Computed values

r2SCAN+rVV10 gives the MoSi2-type FeAl₂ (100) surface (t_film = 4.5 Å) (remark: doubtful) a WF of 4.14 eV.
DFT (LDA) predicts that a neutral S interstitial in trigonal ordered Cd₀.₂₅Zn₀.₇₅S in P3m1, #156 (supercell size: 32 atoms, reference: pure elements) (remark: doubtful: it includes the strain energy of another functional's geometry) has an E_form of 1.60 eV.
DFT (PBE) gives the MnP-type MoAs (001) surface (t_film = 9.6 Å) (remark: doubtful: it includes the strain energy of another functional's geometry) a surface energy σ of 1.80 J/m^2.
DFT (PBEsol) predicts that the (111) surface of cubic BaF2 in Fm-3m (10.8 Å film) has an electron affinity (EA) of 1.15 eV.
DFT (PBEsol) gives the hexagonal Hf₂S (101̄0) surface in P6₃/mmc, #194 (t_film = 8.7 Å) an average nearest-neighbor distance ⟨dNN⟩ of 2.550 Å, a film thickness (nucleus to nucleus) of 7.483 Å and a minimum interatomic distance of 2.502 Å.
DFT (LDA) predicts that the (110) surface of AlBAs2 in C2/m (3.5 Å film) has a VBM depth below vacuum of 5.06 eV.
DFT (PBEsol) predicts that the monoclinic HfO₂ (010) surface (t_film = 7.7 Å) has a VBM depth below vacuum of 3.75 eV.
r2SCAN+D3(BJ) gives a 2D form of triclinic Sn₃Se₂S₄ in P1̄, #2 (layer count 2) a cleavage energy Ecl of 0.29 J/m^2.
r2SCAN+D3(BJ)-ATM gives CuIn5Se8 in F-43m (remark: doubtful: the average over energy may be far from the value at the Fermi level itself, and can even change the other way) an electronic DOS in a window of about ±0.4 eV centered on the Fermi energy of 0.270 states/eV per atom.
SevenNet-l3i5 (machine-learned potential) predicts that antiperovskite Ca₃PbO in Pm3̄m, #221 has a volume of 23.3 Å³ per atom. In experiments on it, the volume is 22.77 Å³/atom (diffraction).
DFT (PBE) predicts that the neutral Hf vacancy (site 1 of 2) in trigonal ordered Hf₀.₇₅Zr₀.₂₅Se₂ in P3̄m1, #164 (36 atoms per supercell) (remark: doubtful: the moment doesn't fit the electron count, so bands are partly filled on this k-mesh) has a total spin moment per cell of 2.123 Bohr magnetons and a max. atomic spin moment ms of 0.369 Bohr magnetons.
DFT (PBEsol) gives Pd substituting for Ni (site 2 of 3) in tetragonal Ni₃Cu₃Al₂ in P4̄m2, #115 (1 out of 12) an electronic DOS in a window of about ±0.4 eV centered on the Fermi energy of 0.377 states/eV per atom.
DFT (PBEsol) predicts that C substituting for N (next to 6 Zr) in cubic ordered Hf₀.₂₅Zr₀.₇₅N in Pm3̄m, #221 (1 out of 16) has an a-axis length of 4.546 Å, a mean dopant-site bond length (CN = 6) of 2.263 Å and a ΔV/V (per-atom volumes) of 0.497 %.
DFT (r2SCAN) gives P substituting for C in tetragonal CSi₇ in P4̄m2, #115 (1 out of 4) (remark: doubtful) a substitutional energy of -1.99 eV.
DFT (PBEsol) gives the wurtzite ZnSe (101̄0) surface (t_film = 10.3 Å) an average nearest-neighbor distance ⟨dNN⟩ of 2.392 Å, a film thickness (nucleus to nucleus) of 8.468 Å and a minimum interatomic distance of 2.326 Å.
DFT (PBEsol) predicts that HfSi7C8 in Pm has an a-axis length of 5.444 Å, a b of 3.132 Å, a length of lattice vector c of 10.29 Å and an angle between the a and c axes of the conventional cell of 90.43 °.
WC predicts that orthorhombic ordered In₀.₇₅Ga₀.₂₅P in Amm2, #38 (remark: doubtful: it includes the strain energy of another functional's geometry) has a formation energy of -0.23 eV/atom.
DFT (PBE) predicts that monoclinic ordered K₄Sb₂.₅P₀.₅ in Cm, #8 has a formation energy of -0.41 eV/atom.
DFT (PBEsol) gives the monoclinic InGa₂Al₃As₆ (010) surface in Cm, #8 (t_film = 18.3 Å) a surface energy σ of 0.74 J/m^2.
SevenNet-0+D3(BJ) (machine-learned potential) predicts that a neutral Mo antisite on the W site in trigonal ordered W₀.₅Mo₀.₅S₁.₅Se₀.₅ in P3m1, #156 (supercell size: 24 atoms, reference: pure elements) has an E_form of -0.12 eV.
MACE-MPA-0+D3(BJ) (machine-learned potential) gives the (100) surface of GaAl4As5 in I-4 (18.0 Å film) a surface energy σ of 1.35 J/m^2.
Stillinger-Weber (force field) predicts that rhombohedral ordered ZnSe₀.₂Te₀.₈ in R3m, #160 has a volume of 27.2 Å³ per atom.
optB86b-vdW gives the (001) surface of Nb in Im-3m (16.5 Å film) an electronic DOS in a window of about ±0.2 eV centered on the Fermi energy of 1.351 states/eV per atom.
DFT (r2SCAN) gives Sn substituting for Al in hexagonal BaAlGe in P6̄m2, #187 (1 in every 8, with +2.25% equibiaxial strain parallel to (0001) in the ordered crystal's frame) an electronic DOS in a window of about ±0.4 eV centered on the Fermi energy of 0.480 states/eV per atom.
DFT (LDA) predicts that Sn substituting for Si in ThCr2Si2-type YIr₂Si₂ (1 out of 10) has a substitutional energy of 1.99 eV.
DFT (PBE) gives monoclinic ordered In₀.₂Ga₀.₄Al₀.₄As in Cm, #8 a formation energy of -0.37 eV/atom.
DFT (PBE) predicts that substitutional As in beta-tin Si in I4₁/amd, #141 (1 out of 32) has an a-axis length of 4.806 Å, a length of lattice vector c of 2.685 Å, a mean dopant-site bond length (CN = 6) of 2.642 Å and a ΔV/V (per-atom volumes) of 1.045 %.
DFT (PBE) predicts that the neutral As vacancy (site 3 of 3) in monoclinic ordered GaP₀.₅As₀.₅ in C2, #5 (36 atoms per supercell) has an average outward displacement of the defect's nearest neighbors of -0.179 Å and a largest atomic shift in the host crystal of 0.193 Å.
PBE+D3 gives In6Ga6Te2SSe9 in P31m (remark: doubtful: it includes the strain energy of another functional's geometry) an energy of mixing ΔE_mix (reference states: In₂Ga₂SSe₃ and In₂Ga₂TeSe₃, both in space group P3m1) of -5.270 meV per atom.
rev-vdW-DF2 predicts that the orthorhombic ordered Sc₀.₈In₀.₂N (010) surface in Immm, #71 (t_film = 6.8 Å) has a VBM depth below vacuum of 4.13 eV.
PET-OMat-S (machine-learned potential) gives As substituting for Te in tetradymite-type Sb₂SeTe₂ in R3̄m, #166 (1 out of 14) (remark: doubtful: it includes the strain energy of another functional's geometry) a substitutional energy of 0.46 eV.
DFT (PBEsol) predicts that P substituting for Ge (site 2 of 4) in rhombohedral Ge₄Si₃C in R3m, #160 (1 out of 16) has an a-axis length of 3.772 Å, a length of lattice vector c of 36.83 Å, a mean dopant-site bond length (CN = 4) of 2.324 Å and a ΔV/V (per-atom volumes) of -0.822 %.